Simulation summary

| crystal | space group | case | theory | remark | result | observed |
|---|---|---|---|---|---|---|
| ringwoodite (dimagnesium silicate) | - | point defect Be_Si, substituted fraction x = 1/4 | DD-RSH-CAM | - | calculated widest gap in the density of states around EF 6.176 eV; calculated gap between the highest occupied and lowest unoccupied levels 0.000 eV; total spin magnetic moment of the cell 2 Bohr magnetons; maximum spin magnetic moment on a single atom 0.471 Bohr magnetons | undoped Mg2SiO4 (forsterite, Pnma): band gap = 7.8 eV |
| LiNbFeSn | F-43m, No. 216 | neutral point defect Sn_Nb, 32 atoms/cell | r2SCAN meta-GGA | doubtful | calculated widest gap in the density of states around EF 0.220 eV; calculated gap between the highest occupied and lowest unoccupied levels 0.000 eV | - |
| Mg5Ni3O8 | R-3m, No. 166 | neutral point defect V_Mg (site 3 of 3), 32 atoms/cell | HSE06 hybrid DFT | doubtful | calculated widest gap in the density of states around EF 1.694 eV | - |
| wurtzite cadmium(II) selenide | P63mc, No. 186 | - | HSE06 hybrid DFT | - | calculated widest gap in the density of states around EF 1.534 eV; calculated gap between the highest occupied and lowest unoccupied levels 1.534 eV | band gap = 1.74 eV (300 K) |
| NaBiZr2O6 | R3, No. 146 | point defect N_O (4-fold site), substituted fraction x = 1/18 | DD-RSH-CAM | - | calculated widest gap in the density of states around EF 3.332 eV; calculated gap between the highest occupied and lowest unoccupied levels 3.332 eV; total spin magnetic moment of the cell 1 Bohr magnetons; maximum spin magnetic moment on a single atom 0.793 Bohr magnetons | - |
| Mg3CdSe4 | P-43m, No. 215 | - | HSE06 hybrid DFT | - | calculated widest gap in the density of states around EF 2.990 eV; calculated gap between the highest occupied and lowest unoccupied levels 2.990 eV | - |
| In3Ga3Al2N8 | C222, No. 21 | - | HSE06 hybrid DFT | - | calculated widest gap in the density of states around EF 2.189 eV; calculated gap between the highest occupied and lowest unoccupied levels 2.189 eV | - |
| YSc7N8 | Pmmm, No. 47 | - | r2SCAN meta-GGA | - | calculated widest gap in the density of states around EF 0.340 eV; calculated gap between the highest occupied and lowest unoccupied levels 0.340 eV | - |
| cadmium metatitanate | Pmc21, No. 26 | point defect Zn_Cd (site 1 of 2), substituted fraction x = 1/8 | HSE06 hybrid DFT | - | calculated widest gap in the density of states around EF 3.907 eV; calculated gap between the highest occupied and lowest unoccupied levels 3.907 eV | undoped CdTiO3 (Pnma): band gap = 2.8 eV (powder, diffuse reflectance) |
| CsLaSTe | R3m, No. 160 | point defect Y_La, substituted fraction x = 1/13 | HSE06 hybrid DFT | - | calculated widest gap in the density of states around EF 2.297 eV; calculated gap between the highest occupied and lowest unoccupied levels 2.297 eV | - |
| CsMgH3 | R-3m | O substituting for H (site 1 of 2), 3.7% O | revTPSS | - | calculated widest gap in the density of states around EF 3.600 eV; calculated gap between the highest occupied and lowest unoccupied levels 0.000 eV | - |
| Ga8P7As | P1, No. 1 | neutral point defect V_Ga (site 5 of 8), 32 atoms/cell | HSE06 hybrid DFT | doubtful: the moment doesn't fit the electron count, so bands are partly filled on this k-mesh | calculated widest gap in the density of states around EF 1.542 eV; calculated gap between the highest occupied and lowest unoccupied levels 0.000 eV; total spin magnetic moment of the cell 0.746 Bohr magnetons; maximum spin magnetic moment on a single atom 0.386 Bohr magnetons | - |